- orthorhombic HfTi2O [Cmmm]: DFT (r2SCAN) atomic volume 14.5 Å^3/atom
- Fr4NaBr5 [I4]: r²SCAN+rVV10 atomic volume 44.7 Å^3/atom
- monoclinic Fe2V4O13 [P21/c]: r²SCAN+U atomic volume 14.8 Å^3/atom [experimental value: volume = 14.63 Å³/atom (153 K, diffraction)]
- LaCoZn2Ga [P4/mmm]: DFT (r2SCAN) atomic volume 19.2 Å^3/atom
- rhombohedral BaNiIrGa [R3m]: DFT (r2SCAN) atomic volume 22.3 Å^3/atom
- tetragonal RbBa2IrO4 [I4/mmm]: DFT (r2SCAN) atomic volume 18.5 Å^3/atom
- hexagonal ScAuZn [P-62m]: DFT (r2SCAN) atomic volume 18.1 Å^3/atom
- Pd2Ag3Au [Cmmm]: DFT (r2SCAN) atomic volume 16.4 Å^3/atom
- tetragonal TiVCu4Zn2 [P4/mmm]: DFT (r2SCAN) atomic volume 12.9 Å^3/atom
- Sc2HfIr3Ge3 [Amm2]: DFT (r2SCAN) atomic volume 16.4 Å^3/atom
- ThNiSi3 [Cmmm]: DFT (r2SCAN) atomic volume 17.4 Å^3/atom
- monoclinic Rb2NaNpCl6 [P21/c]: r²SCAN+rVV10 atomic volume 30.1 Å^3/atom
- orthorhombic Ti2NbIn [Cmcm]: DFT (r2SCAN) atomic volume 18.1 Å^3/atom
- monoclinic C12H16Cl6N2O3 [P2/c]: r²SCAN+rVV10 atomic volume 12.0 Å^3/atom
- hexagonal CoPd5 [P-62m]: DFT (r2SCAN) atomic volume 14.5 Å^3/atom
- monoclinic BaCdB2O5 [C2]: DFT (r2SCAN) atomic volume 13.8 Å^3/atom